crystal	symmetry	case	theory	remark	cell volume per atom [Å3/atom]	experiment
cubic SiV3	-	ε_biax = +2% in the (001) plane	PBEsol	-	13	unstrained SiV3 (Pm-3n): volume = 13.24 Å³/atom (diffraction)
monoclinic Ge2Si2TiW	C2, no. 5	-	PBEsol	-	14	-
monoclinic Ga2S3	Cc	-	PBEsol	-	21	volume = 21.34 Å³/atom (294 K, diffraction)
tetragonal Hf2N4Si	I-42d, no. 122	-	PET-OMAD-S+D3(BJ) (machine-learned potential)	-	12	-
orthorhombic AlAs8In7	Pmm2, no. 25	-	PBEsol	-	28	-
monoclinic Hf3Si5Ti2Zr2	C2, no. 5	at p = 4.5 GPa	PET-MAD-S 1.6 (machine-learned potential)	-	17	-
hexagonal MoSe4Sn	P-6m2, no. 187	-	optB88-vdW	-	24	-
monoclinic CoCuN4Sr4	C2/m, no. 12	ε_biax = +1% in the (001) plane	PET-MAD-S 1.6 (machine-learned potential)	-	19	-
monoclinic FeMn2Ni	P2/m, no. 10	ε_biax = -0.8% in the (001) plane	PBE	doubtful	11	-
Mg2H2GeO5	Imm2	-	MACE-MPA-0 (machine-learned potential)	-	13	-
tetragonal In3P2Sb	I-4m2, no. 119	ε_biax = -1% in the (110) plane	r2SCAN	-	28	-
anti-CdCl2-type Cs2O	-	ε_biax = -1.2% in the (0001) plane	MS2	-	35	unstrained Cs2O (R-3m): volume = 33.10 Å³/atom (diffraction)